First-principles data

O<sub>5</sub>SbSrV (space group P-1, #2), -3% biaxial strain in the (100) plane / GLLB-SC / calculated bandgap energy 3.11 eV
Br<sub>2</sub>Cu (space group Pa-3, #205) / r2SCAN / calculated bandgap energy 0.00 eV
GaIn<sub>7</sub>S<sub>4</sub>Se<sub>4</sub> (space group P3m1, #156), -1.5% uniaxial strain along [0001] / HSE06+D3 / calculated smallest direct gap 1.362 eV
Fe<sub>2</sub>GaInMn<sub>4</sub> (space group Pmmm, #47) / PBEsol / electronic density of states near the Fermi level (within about 0.2 eV) 0.960 states/eV per atom / degree of spin polarisation around E<sub>F</sub> 0.95 % / VRH shear modulus G 57.87 GPa / VRH-averaged elastic modulus E 152.2 GPa / maximum local spin moment 2.500 μB / ν<sub>VRH</sub> 0.316
CuLi<sub>2</sub>S<sub>4</sub>Sb (space group Pc, #7), +2% biaxial strain in the (001) plane / HSE06 / onset of the high-absorption region (α ≥ 10/μm) 2.413 eV / R(589 nm) 23.03 % / refractive index at 589 nm 2.845 / optical constant k at λ = 589 nm 0.026 / refractive index at 193 nm 2.585 / optical constant k at λ = 193 nm 0.653
Cd3ZnS2Te2 (space group P3m1) / WC (remark: doubtful: the gap is so narrow that the bands may be crossed or inverted) / calculated smallest direct gap 0.030 eV
HfZnGa2 (space group P4/mmm) / MACE-MPA-0 (machine-learned potential) / elastic modulus C<sub>44</sub> 76.98 GPa / ν<sub>VRH</sub> 0.279 / isotropic aggregate V<sub>P</sub> 4.759 km s⁻¹ / polycrystalline shear wave velocity 2.635 km s⁻¹ / elastic-constant Debye temperature T<sub>D</sub> 343.0 K
BaLuCuS3 (space group Cmcm) / r2SCAN / atomic volume 22.4 A^3/atom
C<sub>5</sub>NNb<sub>6</sub> (space group P-31m, #162) / SevenNet-0 (machine-learned potential) / enthalpy of formation -0.54 eV per atom
C3H2F6O4S2 (space group P21), at 2 GPa / rVV10 (remark: doubtful) / m<sub>e</sub>* 3.44 m_0
Al<sub>4</sub>V (space group Im-3m, #229) / r2SCAN+SOC / net magnetization 0.20 μ_B/atom
Co<sub>4</sub>Ni<sub>3</sub>Pt (space group P3m1, #156) / r2SCAN / crystal density 10.98 g/cm^3 / avg. NN distance r<sub>NN</sub> 2.467 Å / lattice parameter a 2.549 Å / length of lattice vector c 16.31 Å / mean distance d<sub>avg</sub> of the 12 nearest atoms from the Pt site 2.609 Å
Hf<sub>2</sub>SSe<sub>5</sub>V (space group Cm, #8) / HSE06+D3(BJ) / maximum local spin moment 1.740 μB
Al<sub>4</sub>CO<sub>4</sub> (space group Cmc2<sub>1</sub>, #36), -1% uniaxial strain along [100] / r2SCAN / atomic volume 12.3 A^3/atom; vs experimental value: unstrained Al4CO4 (Cmc21): volume 12.46 Å³/atom (diffraction)
Fe<sub>2</sub>MoPt<sub>3</sub> (space group P4/mmm, #123), -0.8% biaxial strain in the (001) plane / PBEsol / atomic volume 13.8 A^3/atom
HfO<sub>4</sub>Zr (space group P-4m2, #115), +2.4% biaxial strain in the (001) plane / GW (G₀W₀@PBE) / calculated smallest direct gap 5.410 eV